RuNiMgGa [F-43m] by PBEsol (remark: without LO-TO splitting) → maximum zone-center phonon frequency (no LO-TO splitting) 338 cm-1
CsRbTe [P4/nmm, no. 129] by evGW0@r²SCAN → computed band gap 3.27 eV
MgAs2P2 [P21/c] by PET-MAD-S 1.6+D3(BJ) (machine-learned potential) → B0 74 GPa
CaK2I4 [C2/m, no. 12] by r²SCAN → average distance from I to the nearest atom 3.134 angstrom
Al6TaNb [C2/m, no. 12] by HISS → density of electronic states g(E) within roughly 0.2 eV on either side of the Fermi level 0.086 states/eV per atom
MoMgSrBaO6 [F-43m, no. 216], at 20 GPa by r²SCAN (remark: without LO-TO splitting) → maximum zone-center phonon frequency (no LO-TO splitting) 911 cm-1
CrB-type scandium monosilicide by HSE06 → lowest q = 0 optical phonon frequency ν_opt (minus sign if imaginary) 192.5 cm-1
TaLuYAsO8 [I-4m2, no. 119] by PET-OMAD-S (machine-learned potential) → elastic stiffness coefficient c44 26.57 GPa, VRH Poisson's ratio 0.349, longitudinal acoustic velocity (polycrystalline average) 5.123 km s⁻¹, transverse acoustic velocity vT in polycrystalline form 2.468 km s⁻¹, Debye temperature from elastic wave velocities 344.7 K
LuScZnIn [I4/mmm], -1.5% biaxial strain in the (110) plane by PBEsol (remark: without LO-TO splitting) → maximum zone-center phonon frequency (no LO-TO splitting) 213 cm-1
Al5Si [P-62m, no. 189] by MS0 → cell volume per atom 16.1 Å^3/atom
ilmenite-type NaNbO3 [R-3], -2% biaxial strain in the (0001) plane by PBEsol → strain energy per atom 9.320 meV per atom, average in-plane normal stress (+ tensile, − compressive) -5.925 GPa
hafnon (hafnium(IV) silicate), +1% biaxial strain in the (100) plane by LDA → cell volume per atom 10.7 Å^3/atom; vs observed: unstrained HfSiO4 (I41/amd): volume 10.73 Å³/atom (diffraction)
AgYS2 [P3m1, no. 156] by SCAN+rVV10 → me* 0.90 m_0
Al3PAs2 [I4/mmm, no. 139] by LAK → density of electronic states g(E) within roughly 0.2 eV on either side of the Fermi level 0.334 states/eV per atom
Ba2RuAlO6 [Fm-3m] by LDA (remark: not the ground state) → magnetization M 0.20 μB per atom
Si4C3Ge [P-43m], -3% biaxial strain in the (001) plane by PBEsol (remark: doubtful: the k-mesh, or the interpolation on it, may be too coarse) → density of electronic states g(E) within roughly 0.2 eV on either side of the Fermi level 0.157 states/eV per atom
K2Ca2BiAs [P4mm] by optB88-vdW (remark: doubtful) → harmonic mean of the directional hole effective masses 1.915 m_0
CdPb2SSe2 [Imm2, no. 44] by LDA → B0 65 GPa
lithium platinate [C2/m, no. 12], at 5 GPa by HSE06 → computed band gap 3.86 eV; vs observed: Li2PtO3 (C2/m) at ambient pressure: band gap 2.3 eV (UV-visible reflectance)
In2AlGaSe4 [I-42m] by rVV10 → density of electronic states g(E) within roughly 0.2 eV on either side of the Fermi level 0.041 states/eV per atom
InGa3AsSb3 [R3m], -3% biaxial strain in the (0001) plane by PBEsol → computed band gap 0.00 eV
Ga2Al5P4Sb3 [R3m] by PBEsol (remark: without LO-TO splitting) → maximum zone-center phonon frequency (no LO-TO splitting) 434 cm-1
AlScY2N4 [Pmmm, no. 47] by r²SCAN → formation energy per atom -1.60 eV atom⁻¹
Cu2Y2Zn2As3P [Cm, no. 8] by r²SCAN → lowest q = 0 optical phonon frequency ν_opt (minus sign if imaginary) 67.76 cm-1